HSE06 gives Sr$_2$CdAsSb (#36) a lattice constant a of 4.588 Å, a lattice constant b of 17.13 Å, a lattice constant c of 8.035 Å, a density of 5.095 g/cm³, a mean distance to the nearest neighbour of 2.932 Å and a shortest distance from Cd to its first shell of neighbours of 2.740 Å.
r²SCAN predicts that Ge$_2$Si (#164) (+0.75% equibiaxial strain in (0001)) has a lattice constant a of 3.983 Å, a lattice constant c of 9.651 Å, a density of 4.342 g/cm³, a mean distance to the nearest neighbour of 2.419 Å, a shortest distance from Ge to its first shell of neighbours of 2.406 Å and a longest distance from Ge to its first shell of neighbours of 2.450 Å.
rVV10 gives In$_2$PbGeTe$_2$ (#8) (+3% equibiaxial strain in (001)) a lattice constant a of 8.026 Å, a lattice constant b of 4.632 Å, a lattice constant c of 12.46 Å, a density of 5.613 g/cm³, a mean distance to the nearest neighbour of 2.842 Å and a shortest distance from Ge to its first shell of neighbours of 2.689 Å.
r²SCAN gives CaZn$_2$ (#74) a lattice constant a of 4.540 Å, a lattice constant b of 7.321 Å, a lattice constant c of 7.443 Å, a density of 4.587 g/cm³ and a mean distance to the nearest neighbour of 2.770 Å. In experiments on it, a = 4.591, b = 7.337, c = 7.667 Å (on the paper's own axes).
r²SCAN gives Ga$_2$O$_3$ (#194) a lattice constant a of 3.144 Å, a lattice constant c of 11.90 Å, a density of 6.110 g/cm³ and a mean distance to the nearest neighbour of 1.942 Å. When Ga2O3 (α, corundum, R-3c) is measured, the density is 6.4666 g/cm³.
r²SCAN gives Ag$_2$ZnGeSe$_4$ (#82) a lattice constant a of 6.006 Å, a lattice constant c of 11.01 Å, a density of 5.599 g/cm³ and a mean distance to the nearest neighbour of 2.460 Å.
r²SCAN predicts that ZnTe (#181) (-2.4% uniaxial strain parallel to [1$\bar{1}$00]) has a lattice constant a of 4.225 Å, a lattice constant c of 9.787 Å, a density of 6.261 g/cm³, a mean distance to the nearest neighbour of 2.675 Å, a shortest distance from Zn to its first shell of neighbours of 2.672 Å and a longest distance from Zn to its first shell of neighbours of 2.695 Å. As measured, unstrained ZnTe (F-43m) has a density of 5.7 g/cm³ (300 K).
r2SCAN+D3(BJ) gives ordered In$_{0.25}$Ga$_{0.75}$Te$_{0.75}$S$_{0.25}$ (#156) (at p = 0.5 GPa) a lattice constant a of 4.013 Å, a lattice constant c of 16.58 Å, a density of 5.306 g/cm³, a mean distance to the nearest neighbour of 2.561 Å, a shortest distance from In to its first shell of neighbours of 2.555 Å and a longest distance from In to its first shell of neighbours of 2.608 Å.
r²SCAN gives FrAuS (#63) a lattice constant a of 7.207 Å, a lattice constant b of 8.665 Å, a lattice constant c of 6.884 Å, a density of 6.984 g/cm³, a mean distance to the nearest neighbour of 2.758 Å and a mean distance from Au to its 2 nearest neighbours of 2.321 Å.
r²SCAN gives ReCrB$_2$ (#38) a lattice constant a of 2.975 Å, a lattice constant b of 2.994 Å, a lattice constant c of 8.187 Å, a density of 11.84 g/cm³ and a mean distance to the nearest neighbour of 2.011 Å.
PBEsol gives Sc$_2$RuSn (#123) a lattice constant a of 3.192 Å, a lattice constant c of 7.543 Å, a density of 6.693 g/cm³ and a mean distance to the nearest neighbour of 2.842 Å.
r²SCAN predicts that RbBrF$_6$ (#166) has a lattice constant a of 7.761 Å, a lattice constant c of 7.574 Å, a density of 3.522 g/cm³ and a mean distance to the nearest neighbour of 2.016 Å.
HSE06 gives ordered CdS$_{0.25}$Se$_{0.25}$Te$_{0.5}$ (#160) (-1% equibiaxial strain in (0001)) a lattice constant a of 4.401 Å, a lattice constant c of 44.00 Å, a density of 5.508 g/cm³, a mean distance to the nearest neighbour of 2.672 Å, a shortest distance from Se to its first shell of neighbours of 2.648 Å and a longest distance from Se to its first shell of neighbours of 2.680 Å.
r²SCAN gives VSi$_2$ (#70) (-1% equibiaxial strain in (100)) a lattice constant a of 4.523 Å, a lattice constant b of 7.880 Å, a lattice constant c of 8.281 Å, a density of 4.821 g/cm³, a mean distance to the nearest neighbour of 2.438 Å and a shortest distance from V to its first shell of neighbours of 2.460 Å. Experiment gives unstrained VSi2 (hexagonal, P6222) a density of 4.7 g/cm³.
r²SCAN predicts that Pt$_3$AuZn$_4$ (#123) has a lattice constant a of 2.863 Å, a lattice constant c of 14.19 Å, a density of 14.90 g/cm³ and a mean distance to the nearest neighbour of 2.666 Å.
r²SCAN gives SnSi$_2$O$_6$ (#46) a lattice constant a of 9.379 Å, a lattice constant b of 4.995 Å, a lattice constant c of 11.36 Å, a density of 3.382 g/cm³ and a mean distance to the nearest neighbour of 1.648 Å.
r²SCAN predicts that BeCdSe$_2$ (#8) (-0.75% equibiaxial strain in (010)) has a lattice constant a of 12.97 Å, a lattice constant b of 3.938 Å, a lattice constant c of 7.006 Å, a density of 5.245 g/cm³, a mean distance to the nearest neighbour of 2.333 Å and a shortest distance from Cd to its first shell of neighbours of 2.616 Å.
r²SCAN gives BaNbP$_2$O$_8$ (#12) (+2.25% uniaxial strain parallel to [100]) a lattice constant a of 8.607 Å, a lattice constant b of 5.291 Å, a lattice constant c of 7.840 Å, a density of 3.920 g/cm³, a mean distance to the nearest neighbour of 1.673 Å and a shortest distance from P to its first shell of neighbours of 1.508 Å.
r²SCAN predicts that SrCr2C2 (I4/mmm) (-1% biaxial strain in the (001) plane) has a lattice constant a of 3.640 Å, a lattice constant c of 10.86 Å, a density of 4.979 g/cm³, a mean distance to the nearest neighbour of 2.236 Å, a shortest distance from Sr to its first shell of neighbours of 3.197 Å and a longest distance from Sr to its first shell of neighbours of 3.640 Å.
r²SCAN gives ordered Mg$_{0.5}$Cd$_{0.5}$S (#59) a lattice constant a of 3.774 Å, a lattice constant b of 5.329 Å, a lattice constant c of 7.573 Å, a density of 4.380 g/cm³, a mean distance to the nearest neighbour of 2.626 Å and a mean distance from S to its 6 nearest neighbours of 2.671 Å.
r²SCAN predicts that Y4ZnGa3 (P4/mmm) has a lattice constant a of 5.042 Å, a lattice constant c of 7.115 Å, a density of 5.787 g/cm³ and a mean distance to the nearest neighbour of 3.083 Å.
r²SCAN gives BaPH (#160) a lattice constant a of 4.921 Å, a lattice constant c of 10.65 Å, a density of 3.775 g/cm³ and a mean distance to the nearest neighbour of 1.910 Å.
r²SCAN gives PtAuAg$_2$ (#99) a lattice constant a of 2.845 Å, a lattice constant c of 8.252 Å, a density of 15.11 g/cm³ and a mean distance to the nearest neighbour of 2.844 Å.
r²SCAN predicts that Ni3Cu2 (R-3m) (at 8 GPa) has a lattice constant a of 2.446 Å, a lattice constant c of 30.17 Å, a density of 9.662 g/cm³, a mean distance to the nearest neighbour of 2.435 Å and a mean distance from the Ni site to its 12 nearest neighbours of 2.448 Å.